DFT results

Q: What does RPA@r2SCAN give for MgB2SiN4 [I-42m, #121]?
A: The formation energy is -0.86 eV per atom.

Q: What does BEEF-vdW give for InAlPAs [Pmm2, #25]?
A: The calculated band gap is 0.90 eV.

Task: estimate the DFT-r2SCAN result for lanthanum palladium silicide (La2PdSi3) [Pmm2, #25] (+3% equibiaxial strain in (001), other strain components zero).
Answer: lowest optical phonon at the zone centre (negative if imaginary) 77.93 cm⁻¹

Q: What does PET-OMAD-S+D3(BJ) (machine-learned potential) give for CdMg3ZnS2Te3 [Cm, #8]?
A: The formation energy is -0.76 eV per atom.

Q: What does DFT-PBEsol give for Ta2Nb2AsP3 [Pmm2, #25]?
A: The lowest optical phonon at the zone centre (negative if imaginary) is 78.22 cm⁻¹.

Task: estimate the HSE12s result for NiRhAl2 [Fm-3m].
Answer: calculated band gap 0.00 eV

Q: What does DFT-r2SCAN give for intermetallic MoAl2Cu [Pmmm, #47] (using the MoPt2Cu cell parameters)?
A: The mean distance to the nearest neighbour is 2.700 Å and the mean distance from the Al site to its 12 nearest neighbours is 2.729 Å.

Task: estimate the DFT-PBEsol result for barium lithium selenide (BaLi2Se2) [I4/mmm, #139].
Answer: lowest optical phonon at the zone centre (negative if imaginary) 69.19 cm⁻¹, mean electronic relative permittivity 5.910, mean lattice thermal conductivity at 300 K 2.793 W/(m K), lattice thermal conductivity across the c axis at 300 K 3.062 W/(m K), lattice thermal conductivity along the c axis at 300 K 2.256 W/(m K) and mean lattice thermal conductivity at 300 K with a single isotope of each element 2.959 W/(m K)

Task: estimate the DFT-PBEsol result for scandium aluminum nitride (ScAl2N3) [Imm2, #44].
Answer: bulk modulus 180 GPa

Task: estimate the HSE06+D3 result for H [I4/mmm, #139] (under 1 GPa) (remark: doubtful: two programs disagree under rVV10).
Answer: lowest optical phonon at the zone centre (negative if imaginary) 245.7 cm⁻¹

Task: estimate the DFT-r2SCAN result for silver tin antimonide (Ag2SnSb2) [R-3m, #166].
Answer: density of states within about 0.2 eV of the Fermi level 0.468 states/eV per atom

Task: estimate the DFT-PBEsol result for intermetallic Sc4AlGa3 [Cm, #8].
Answer: density of states within about 0.4 eV of the Fermi level 0.897 states/eV per atom and highest zone-centre vibration of the computed cell 343.8 cm⁻¹

Q: What does SOGGA11 give for Ga3AlN3As [Pm, #6]?
A: The formation energy is -0.27 eV per atom.

Q: What does DFT-PBEsol give for intermetallic ZrIrZnIn [F-43m, #216] (remark: without LO-TO splitting)?
A: The highest zone-center phonon is 193 cm⁻¹.

Q: What does DFT-HSE06 give for Zr2Zn2Ag2InAl [P-4m2]?
A: The calculated band gap is 0.00 eV.

Task: estimate the DFT-PBEsol result for cesium yttrium mercury selenide (CsYHgSe3) [Cmcm, #63].
Answer: calculated smallest direct gap 1.380 eV
As measured, it has a band gap of 2.54 eV (single crystal, (001) face, single-crystal optical absorption).

Q: What does DFT-r2SCAN give for intermetallic BaAg2 [P6/mmm, #191]?
A: The volume is 29.7 Å³ per atom.
As measured, BaAg2 (Imma) has a volume of 28.16 Å³/atom (diffraction).

Task: estimate the DFT-r2SCAN result for intermetallic SrCuIn [C2/m, #12] (using the SrAgIn cell parameters).
Answer: mean distance to the nearest neighbour 2.938 Å and mean distance from the Cu site to its 4 nearest neighbours 2.825 Å

Task: estimate the DFT-PBEsol result for Be3ZnCd2S4Se2 [P1, #1].
Answer: volume 18.8 Å³ per atom

Task: estimate the optB88-vdW result for Ga2Al2N3As [Pmm2, #25].
Answer: formation energy -0.82 eV per atom

Q: What does r2SCAN+D4 give for RbAuH2I4 [I222, #23]?
A: The formation energy is -0.56 eV per atom.

Q: What does mTASK give for K2FeGeTe4 [I-42m] (+1% uniaxial strain along [001])?
A: The magnetic moment is 0.50 μB per atom.

Q: What does DFT-PBEsol give for intermetallic HfAuGa [F-43m, #216]?
A: The calculated band gap is 0.57 eV.

Task: estimate the DFT-r2SCAN result for HgCd3S3Se [R3m, #160].
Answer: hole mass (harmonic mean over directions) 0.242 m_e

Task: estimate the DFT-PBEsol result for YOBr [P4/nmm, #129].
Answer: volume 20.3 Å³ per atom

Q: What does DFT-PBEsol give for Ca2BiSb2 [Immm] (+2.4% biaxial strain in the (100) plane)?
A: The lowest optical phonon at the zone centre (negative if imaginary) is 50.81 cm⁻¹.

Task: estimate the PET-OMat-S+D3(BJ) (machine-learned potential) result for magnesium cadmium oxide (Mg2CdO3) [P-3m1, #164].
Answer: mean lattice thermal conductivity at 300 K 9.620 W/(m K), lattice thermal conductivity across the c axis at 300 K 10.72 W/(m K), lattice thermal conductivity along the c axis at 300 K 7.416 W/(m K) and mean lattice thermal conductivity at 300 K with a single isotope of each element 9.928 W/(m K)

Task: estimate the DFT-r2SCAN result for intermetallic ScZrBi [P4/nmm, #129].
Answer: formation energy -0.60 eV per atom

Q: What does DFT-PBEsol give for tantalum cobalt silicide (Ta4CoSi) [I422, #97] (-0.8% uniaxial strain parallel to [110])?
A: The lowest optical phonon at the zone centre (negative if imaginary) is 90.19 cm⁻¹.

Q: What does r2SCANh give for lanthanum iridium oxide (La6IrO12) [R-3, #148] (+2.4% uniaxial strain parallel to [0001])?
A: The largest spin moment on one atom is 1.461 μB, the energy relative to the unstrained cell is 4.232 meV/atom and the uniaxial stress, positive in tension is 3.433 GPa.

Q: What does rSCAN give for barium calcium telluride (Ba4CaTe5) [I4/mmm, #139] (remark: doubtful: it includes the strain energy of another functional's geometry)?
A: The formation energy is -2.01 eV per atom.

Q: What does AM05 give for η-Mn3N2 (-1.5% biaxial strain parallel to (001))?
A: The magnetic moment is 0.00 μB per atom.